Computed values

When TiW2CN2 (P3m1) (under 2 GPa) is calculated with r2SCAN, the average volume per atom is 12.1 Å³/atom.

When ordered Sn0.5Ge0.25Si0.25 (R3m) is calculated with SevenNet-0 (machine-learned potential), the average volume per atom is 28.7 Å³/atom.

We ran r2SCAN on yuanjiangite (AuSn) and found that its average volume per atom is 23.0 Å³/atom. When it is measured, the volume is 22.35 Å³/atom (diffraction).

When Al4SnO8 (C2/m) (-1.5% (001) biaxial strain) is calculated with SevenNet-0 (machine-learned potential), the average volume per atom is 10.7 Å³/atom.